Calculated properties

Sr2OsO5 [Pnma] by r2SCAN → theoretical lowest direct bandgap 0.13 eV, theoretical band gap with SOC 0.06 eV
SrAcAlS$_4$ [P2$_1$/m, #11] by r2SCAN+rVV10 → theoretical lowest direct bandgap 2.55 eV, theoretical band gap with SOC 2.35 eV
CrGeON [Pmc2$_1$, #26] by r2SCAN → theoretical lowest direct bandgap 0.91 eV
Na$_3$Pa$_2$NpSe$_6$ [C2/m, #12] by HSE06 → theoretical lowest direct bandgap 0.54 eV
AlVSbO$_6$ [P4$_2$nm, #102] by HSE06 → theoretical lowest direct bandgap 3.35 eV, theoretical band gap with SOC 3.10 eV
C$_{15}$H$_8$N$_2$OS [P2$_1$, #4] by HSE06 → theoretical lowest direct bandgap 2.82 eV, theoretical band gap with SOC 2.63 eV
HoYNBr$_3$ [C2/m, #12] by HSE06 (remark: 4f levels left out) → theoretical lowest direct bandgap 3.27 eV
TlTm$_2$CuS$_4$ [Cmcm, #63] by HSE06 (remark: 4f levels left out) → theoretical lowest direct bandgap 2.18 eV, theoretical band gap with SOC 1.72 eV, theoretical E$_g$^dir (with SOC) 2.16 eV
Bi$_4$Al$_7$CrO$_{18}$ [P2, #3] by r2SCAN+U → theoretical lowest direct bandgap 2.62 eV, theoretical band gap with SOC 2.38 eV
CrV$_4$S$_8$ [P6$_3$/mmc, #194] by r2SCAN → theoretical lowest direct bandgap 0.31 eV
Cd$_2$SiS$_4$ [I-42m, #121] by HSE06 → theoretical lowest direct bandgap 3.71 eV, theoretical band gap with SOC 3.29 eV
pseudowollastonite-type SrGeO$_3$ [C2/c, #15] by GW (G0W0 from r2SCAN) → theoretical lowest direct bandgap 6.49 eV, quasi-particle pole strength at the valence band top 0.78, quasiparticle weight at the conduction band minimum 0.85, theoretical band gap with SOC 6.43 eV, theoretical E$_g$^dir (with SOC) 6.49 eV; vs measured: band gap = 5.2 eV (optical transmission); SrGeO3 (cubic perovskite, Pm-3m): smallest direct gap = 3.5 eV
NaZn(BH4)3 [P21/c] by HSE06 → theoretical lowest direct bandgap 7.34 eV, theoretical band gap with SOC 7.09 eV
C$_{16}$H$_{14}$O$_{10}$ [P-1, #2] by HSE06 → theoretical lowest direct bandgap 3.62 eV, theoretical band gap with SOC 3.34 eV
La$_3$UO$_6$Cl$_3$ [P6$_3$/m, #176] by HSE06 → theoretical lowest direct bandgap 3.15 eV, theoretical band gap with SOC 3.01 eV, theoretical E$_g$^dir (with SOC) 3.01 eV
Sn3Se2I2 [C2/m] by HSE06 → theoretical lowest direct bandgap 0.88 eV, theoretical band gap with SOC 0.79 eV, theoretical E$_g$^dir (with SOC) 0.79 eV
Ag2ZnSiS4 [Pmn21] by GW (G0W0 from r2SCAN) → theoretical lowest direct bandgap 2.74 eV, quasi-particle pole strength at the valence band top 0.77, quasiparticle weight at the conduction band minimum 0.81, theoretical band gap with SOC 2.74 eV, theoretical E$_g$^dir (with SOC) 2.74 eV; vs measured: Ag2ZnSiS4 (monoclinic, Pc): band gap = 3.28 eV (direct)
Ca2MnRuO6 [P21/m] by HSE06 → theoretical lowest direct bandgap 1.05 eV
Mn$_2$P$_5$O$_{16}$ [P2/c, #13] by HSE06 → theoretical lowest direct bandgap 0.29 eV
Sr$_4$AlRuO$_8$ [Cmmm, #65] by HSE06 → theoretical lowest direct bandgap 2.64 eV
TlSr$_2$ScO$_5$ [Ima2, #46] by r2SCAN → theoretical lowest direct bandgap 1.39 eV, theoretical band gap with SOC 1.40 eV
NaCoHP2O7 [P1] by HSE06 → theoretical lowest direct bandgap 5.05 eV
Na$_2$Fe$_2$Cl$_7$ [P2$_1$, #4] by HSE06 → theoretical lowest direct bandgap 2.94 eV
C9H10CeNO12 [P-1] by HSE06 → theoretical lowest direct bandgap 2.51 eV